tetragonal BiClO, under uniaxial strain of -2% in the [001] direction by PBE+D3(BJ) → lowest optical-branch frequency at the BZ center (negative for an imaginary mode) 70.55 cm⁻¹, average ε_∞ 6.264, mean long-wavelength refractive index 2.503, signed birefringence (n_ε − n_ω) -0.243; vs experimental value: unstrained BiClO (bismoclite, P4/nmm): size of the birefringence 0.03 (at 589 nm); unstrained BiClO (tetragonal, E0_1 type, P4/nmm): refractive index 2.15 (at 589 nm)
Zr3Ga2 (P4/mbm), -1.5% biaxial strain in the (001) plane by GGA-PBEsol → lattice parameter a 7.157 Å, c-axis lattice parameter 3.723 Å, volumetric mass density 7.193 g/cm^3, mean NN distance 2.666 Å, d_min(Zr–first shell) 2.751 Å, longest Zr bond length in the first coordination shell 3.228 Å; vs experimental value: unstrained Zr3Ga2 (P4/mbm): a = 7.349, c = 3.692 Å (diffraction)
L21 MnNi2Sn, under uniaxial strain of -2% in the [110] direction by GGA-PBEsol → near-Fermi-level density of states (DOS, window half-width ≈ 0.2 eV) 0.656 states/eV per atom, mean carrier speed at the Fermi energy 4.260 10⁵ m/s, spin polarization P close to the Fermi level -28.06 %, largest local spin magnetic moment μ_spin 3.451 Bohr magnetons, elastic strain energy 1.223 meV per atom, tension-positive uniaxial stress -1.428 GPa
CMoN3Ti3 (Amm2, #38) by MACE-MPA-0 (machine-learned potential) → ΔH_f -1.24 eV atom⁻¹
tungsten molybdenum oxide WMoO6 (Imma, #74), 6 GPa by MACE-MPA-0 (machine-learned potential) → volume per atom 14.0 Å³ per atom
scandium zinc indium oxide Sc3Zn2InO8 (Cm, #8), +1% (010) biaxial strain by GGA-PBE → conduction-band effective mass 0.33 m_0
Hf2AuCuSi4 (P-4m2) by PET-MAD-S 1.6 (machine-learned potential) → modulus of rigidity (Hill average) 75.68 GPa, E_Hill 189.8 GPa, elastic stiffness constant C11 222.7 GPa, elastic stiffness constant C12 99.32 GPa, elastic stiffness constant C13 89.13 GPa, elastic stiffness constant C33 170.3 GPa
Ge6SiO8 (P63mc) by GGA-PBE (remark: doubtful: it includes the strain energy of another functional's geometry) → ΔH_f -1.38 eV atom⁻¹
Al4As3P (Pmm2, #25) by GW (G0W0@PBE) → calculated band-gap energy 1.95 eV
aluminum lead niobium oxide AlPb2NbO6 (Amm2, #38), Amm2 ordering, 67% unlike pairs by rev-vdW-DF2 (remark: doubtful: it includes the strain energy of another functional's geometry) → ΔH_f -2.32 eV atom⁻¹
zinc bismuth tin oxide ZnBi2SnO6 (R3, #146) by r²SCAN → hole effective mass (harmonic mean over directions) 2.112 m_0
FeNiB2 (Amm2), +2% uniaxial strain along [010] by vdW-DF-C09 → near-Fermi-level density of states (DOS, window half-width ≈ 0.2 eV) 0.460 states/eV per atom, mean carrier speed at the Fermi energy 2.999 10⁵ m/s, spin polarization P close to the Fermi level 3.61 %, largest local spin magnetic moment μ_spin 0.959 Bohr magnetons
intermetallic RhCuAl4 (I422, #97), under uniaxial strain of -1% in the [110] direction by GGA-PBE → near-Fermi-level density of states (DOS, window half-width ≈ 0.2 eV) 0.399 states/eV per atom, elastic strain energy 0.572 meV per atom, tension-positive uniaxial stress -1.288 GPa
lead zirconium titanium oxide Pb2ZrTiO6 (P4/mmm, #123), 3 GPa by mBJ (remark: doubtful) → conduction-band effective mass 1.02 m_0
magnesium zinc sulfide MgZn2S3 (Pmn21, #31) by GGA-PBEsol → ΔH_f -1.00 eV atom⁻¹
zirconium titanium silicide ZrTiSi2 (Pmn21, #31) by TPSS (remark: doubtful: the average over energy may be far from the value at the Fermi level itself, and can even change the other way) → near-Fermi-level density of states (DOS, window half-width ≈ 0.2 eV) 0.294 states/eV per atom